Computed values

Within DFT (PBE), NiAs-type CrTe (P63/mmc) (+1.8% shear strain between [1-100] and [0001]) is found to have a magnetization M of 1.9 μB/atom. In experiments on unstrained CrTe (P63/mmc), the saturation moment per atom is 1.25 μB (0 K).
Within optB88-vdW, CsCl-type MnZn (-1.6% biaxial strain in the (001) plane) is found to have a magnetization M of 0.0 μB/atom.
CrTiHfN3 (Imm2) (+2% biaxial strain in the (001) plane, other dimensions held) was studied in BLYP, where its magnetization M equals 0.3 μB/atom.
MnCd (Pm3̄m, No. 221) was studied in RPBE (remark: not the ground state), where its magnetization M equals 2.0 μB/atom.
TbTe2 (P4/nmm) (+1.5% biaxial strain in the (001) plane) was studied in DFT (PBEsol), where its magnetization M equals 2.0 μB/atom.
Fe3Ge (Pm-3m) was studied in BLYP, where its magnetization M equals 1.6 μB/atom. Experimentally, it has a net moment of 1.65 μB/atom (by magnetisation measurements).
A 2D form of SnV₂S₆ was studied in DFT (PBE), where its magnetization M equals 0.2 μB/atom.
CoFe (Pm3̄m, No. 221) was studied in WC, where its magnetization M equals 2.2 μB/atom. In the lab, CoFe (Pm-3m) shows a saturation moment per atom of 2.35 μB (CuZn type, 0 K, ordered state).